Computed values

Within AM05, NaO [P42/mmc] is found to have a volume per atom of 16.7 Å^3/atom. Measurements on NaO (P-62m) find a volume of 12.40 Å³/atom (diffraction).